Computed values

rhodium chromium germanide Rh2CrGe (space group I4/mmm, #139)
functional: DFT-r2SCAN
ΔEf: -0.44 eV/atom

Li2CoSiO4 (lithium cobalt orthosilicate) (space group Pc, #7)
functional: r²SCAN+U
cell volume per atom: 10.3 Å^3/atom

Fe-Be compound FeBe (space group P63/mmc, #194)
functional: DFT-PBE
maximum magnetic moment on an individual atom: 2.00 Bohr magnetons
volume magnetization μ0M: 0.99 T
abs((N_↑ − N_↓)/(N_↑ + N_↓)) at EF: 1 %
energy change from FM to the most stable non-FM ordering: 13 meV per magnetic atom

potassium magnesium indium antimonide KMgInSb2 (space group I-4m2, #119), element: K
functional: PBEsol, harmonic
lowest zone-centre optic phonon wavenumber calculated with PBEsol (negative when imaginary): 62 1/cm
highest Γ-point phonon frequency without LO-TO splitting (PBEsol): 233 1/cm
minimum phonon wavenumber over wave vectors that double the unit cell (DFT-PBEsol, negative when imaginary): 15 1/cm
most negative phonon frequency (PBEsol, 0 if no imaginary modes): 0 1/cm
highest phonon frequency calculated with PBEsol: 242 1/cm
centroid of the PBEsol phonon density of states: 112 1/cm

VO(OH) (vanadium(III) oxide hydroxide) (space group Pmn21, #31)
functional: DFT-r2SCAN
mass density: 4.27 g/cm3
decomposition energy ΔEd (compound minus competing phases): 12 meV per atom
atomisation energy per atom: 5.23 eV/atom
D(EF): 0.32 per eV per atom
measured: VO(OH) (montroseite, Pnma): density 4 g/cm³

Ni(OH)2 (space group P-3m1)
functional: DFT-HSE06
cell volume per atom: 8.0 Å^3/atom
measured: volume 7.80 Å³/atom (293 K, diffraction)

strontium bismuth telluride SrBiTe (space group Pmn21, #31)
functional: DFT-r2SCAN
mass density: 6.25 g/cm3
decomposition energy ΔEd (compound minus competing phases): 63 meV per atom
atomisation energy per atom: 3.41 eV/atom
D(EF): 0.00 per eV per atom

Fe-Mn-Ga compound Fe2MnGa (space group P4/mmm, #123)
functional: r²SCAN, by a search for non-collinear orders
total magnetization from a noncollinear calculation: 6.10 μB per formula unit